Simulation summary

compound, space group, system, experimental value, method, remark, highest phonon wavenumber at q = 0 (without LO–TO splitting) [cm⁻¹]
titanium orthosilicate (TiSiO₄), "Cmmm, orthorhombic", -, -, DFT (r2SCAN), without LO-TO splitting, 873
B3 aluminium phosphide, -, "+1.6% (110) biaxial strain, out-of-plane dimension fixed", unstrained AlP (F-43m): zone-centre TO phonon = 13.2 THz, DFT (PBEsol), without LO-TO splitting, 420
zinc-blende indium(III) phosphide, -, uniaxial [111] strain of +2%, "unstrained InP (zinc blende, F-43m): highest zone-centre phonon = 302 cm⁻¹ (confocal micro-Raman)", GFN1-xTB (tight binding), without LO-TO splitting, 330
InAuPdSn, "P3m1, trigonal", -, -, DFT (PBEsol), without LO-TO splitting, 201